First-principles data

orthorhombic V2GaS4 (Imm2); r²SCAN; atomic volume 18.9 Å³ per atom
orthorhombic Au5Cu6Pt (Immm); r²SCAN; atomic volume 14.3 Å³ per atom
orthorhombic In2PtPd5 (Pbam); r²SCAN; atomic volume 16.0 Å³ per atom
Ag3Al (I4/mmm); r²SCAN; atomic volume 16.6 Å³ per atom
Ba2AgTe (Cmcm); r2SCAN+rVV10; atomic volume 40.2 Å³ per atom
tetragonal GaInRh4Fe2 (P4/mmm); r²SCAN; atomic volume 14.2 Å³ per atom
rhombohedral ZnK6F12 (R-3); r²SCAN; atomic volume 18.3 Å³ per atom
tetragonal Ga2NiFe (P4/mmm); r²SCAN; atomic volume 12.4 Å³ per atom
Cs2Rb2ZnBi2 (R-3m); r2SCAN+rVV10; atomic volume 51.4 Å³ per atom
tetragonal InAu2Ca2 (P4/mbm); r²SCAN; atomic volume 24.3 Å³ per atom
orthorhombic CrIn2CsF6 (Pnnm); r2SCAN+U; atomic volume 19.9 Å³ per atom
monoclinic CoHf2Sb (P21/m); r²SCAN; atomic volume 19.3 Å³ per atom
monoclinic Mn5S8 (C2/m); r²SCAN; atomic volume 18.3 Å³ per atom
rhombohedral Cu17Ca2 (R-3m); r²SCAN; atomic volume 13.5 Å³ per atom
cubic EuLiFr2Br6 (Fm-3m); r2SCAN+rVV10; atomic volume 34.2 Å³ per atom
rhombohedral Ni9Mg2Pr (R-3m); r²SCAN; atomic volume 13.3 Å³ per atom
orthorhombic InCu3La4 (Pmm2); r²SCAN; atomic volume 26.7 Å³ per atom
triclinic CuBiNa2F8 (P-1); r²SCAN; atomic volume 14.1 Å³ per atom
orthorhombic TiNiS2 (Pnma); r²SCAN; atomic volume 15.3 Å³ per atom
rhombohedral HfEuAs2 (R-3m); r²SCAN; atomic volume 23.4 Å³ per atom
rhombohedral Pd8NiCa3 (R-3m); r²SCAN; atomic volume 17.9 Å³ per atom
orthorhombic Ni7UO16B4 (Pnnm); r2SCAN+U; atomic volume 9.6 Å³ per atom [observed: volume = 9.52 Å³/atom (diffraction)]
C10H10Br6CuN2 (P-1); r2SCAN+rVV10; atomic volume 14.8 Å³ per atom
tetragonal CaSrCl2F2 (P4/nmm); r²SCAN; atomic volume 18.4 Å³ per atom